Simulation summary

mBEEF predicts that ordered In₀.₆Al₀.₄P₀.₈Sb₀.₂ (No. 160) (+3% isotropic strain within the (0001) plane) (remark: doubtful: the gap is so narrow that the bands may be crossed or inverted) has a calculated minimum direct band gap of 0.073 eV.

DFT-HSE06 gives ZnPbBaO₂Br₂ (No. 8) a calculated minimum direct band gap of 3.935 eV.

As measured, unstrained Ga2O3 (β, C2/m) has a smallest direct gap of 4.9 eV (ARPES). DFT-HSE06 gives Rh2O3(II)-type Ga₂O₃ (-2% [001] uniaxial strain) a calculated minimum direct band gap of 4.480 eV, a strain energy of 3.641 meV/atom and a uniaxial stress (tension positive) of -6.309 GPa.

DFT-HSE06 gives Sc2Ga3N5 (Imm2) a calculated minimum direct band gap of 3.688 eV.

PBE0 predicts that ordered Mg₀.₂₅Cd₀.₂₅Hg₀.₅Se (No. 121) (-1.6% [100] uniaxial strain) has a calculated minimum direct band gap of 1.665 eV, a strain energy of 0.594 meV/atom and a uniaxial stress (tension positive) of -0.409 GPa.

PBEsol+D3(BJ) predicts that Ga2Al2BAs5 (R3m) has a calculated minimum direct band gap of 0.176 eV.

r²SCAN0 predicts that TlAsF₆ (No. 166) has a calculated minimum direct band gap of 7.357 eV.

In the lab, SiC (cubic, F-43m) shows a smallest direct gap of 6.0 eV (300 K). DFT-HSE06 predicts that 27R-SiC has a calculated minimum direct band gap of 4.210 eV.

DFT-HSE06 predicts that ordered In₁.₂₅Ga₀.₂₅Al₀.₅O₃ (No. 1) (under biaxial strain of +3% in the (100) plane, other dimensions fixed) has a calculated minimum direct band gap of 3.210 eV.

When MgSiN2 (Pna21) is measured, the smallest direct gap is 6.35 eV (film, optical transmittance). DFT-HSE06 gives β-NaFeO2-type MgSiN₂ (+0.75% isotropic strain within the (100) plane) a calculated minimum direct band gap of 5.897 eV.

r²SCANh gives double perovskite NbLa₂LiO₆ (applied [001]–[010] shear of +3%) a calculated minimum direct band gap of 4.981 eV.

HSE06+D3 gives ordered BiSeI₀.₅Br₀.₅ (No. 6) (+1.6% [001] uniaxial strain) a calculated minimum direct band gap of 2.225 eV, a strain energy of 0.782 meV/atom and a uniaxial stress (tension positive) of 0.466 GPa.

r²SCANh predicts that SeO₂ (No. 40) has a calculated minimum direct band gap of 5.147 eV.

r²SCANh gives alpha-MgSO₄ a calculated minimum direct band gap of 7.704 eV.

B1WC predicts that ordered AlP₀.₇₅Sb₀.₂₅ (No. 38) (+2% uniaxial deformation along [100], cell otherwise fixed) has a calculated minimum direct band gap of 1.386 eV.

DFT-r2SCAN predicts that ordered LaAl₀.₅Ga₀.₅O₃ (No. 148) has a calculated minimum direct band gap of 4.811 eV.